DFT results

sodium metagermanate [Cmc2₁, no. 36], start: r²SCAN; GW (G0W0 from r2SCAN); calculated band gap 6.33 eV
NiMnAl₂O₆ [R3, no. 146]; r2SCAN+U; calculated band gap 2.23 eV
KMn₄AsTe₃ [I4mm, no. 107]; HSE06; calculated band gap 0.29 eV
dipotassium sulfate [Fd3̄m, no. 227]; HSE06; calculated band gap 5.46 eV
CaCo₂SiAs [P4/mmm, no. 123]; r2SCAN; calculated band gap 0.00 eV
BaPbTiO₄ [P2₁, no. 4]; DD-r2SCANH with spin-orbit coupling; calculated band gap 4.95 eV
KNaAu₂S₄ [P4/m, no. 83]; r2SCAN; calculated band gap 1.08 eV
NaLi5(CO3)3 [P1]; HSE06; calculated band gap 6.90 eV
Ca₃InN₃ [P6₃/m, no. 176]; HSE06; calculated band gap 1.45 eV
Li₈PtO₆ [R3̄, no. 148]; HSE06; calculated band gap 4.02 eV
K₂ZnTe₂ [Ibam, no. 72]; PBE; calculated band gap 2.06 eV; vs experiment: band gap = 3.0 eV (powder, optical)
Fe₂BrF₅ [Cmmm, no. 65]; r2SCAN+rVV10; calculated band gap 1.54 eV
suredaite (PbSnS₃); HSE06; calculated band gap 1.74 eV; vs experiment: band gap = 1.05 eV (orthorhombic)
Rb₂Pt₃Se₄ [Fmmm, no. 69]; DD-r2SCANH with spin-orbit coupling; calculated band gap 2.05 eV
dilithium peroxide [P6̄m2, no. 187]; GW (G0W0 from HSE06); calculated band gap 6.29 eV; vs experiment: Li2O2 (P63/mmc): optical gap = 3.0 eV (powder, 295 K, UV/Vis diffuse reflectance)
anhydrite (anhydrous calcium sulfate); DD-r2SCANH; calculated band gap 10.54 eV
sodium hexafluorotantalate [I4/m, no. 87]; r2SCAN0; calculated band gap 10.06 eV
NiSn [P6/mmm, no. 191]; PBE; calculated band gap 0.00 eV
RbMn₂AlO₆ [P3̄1c, no. 163]; HSE06; calculated band gap 4.16 eV
TlBaAsO₄ [Pnma, no. 62]; HSEsol; calculated band gap 4.82 eV
RbCdSb [P4/nmm, no. 129]; HSE06; calculated band gap 0.13 eV
PbPtF₆ [R3̄m, no. 166]; HSE06; calculated band gap 3.85 eV
K₂PtC₂ [P3̄m1, no. 164]; HSE06; calculated band gap 1.64 eV
Sr₂TiReO₆ [P4/mmm, no. 123]; HSE06; calculated band gap 2.38 eV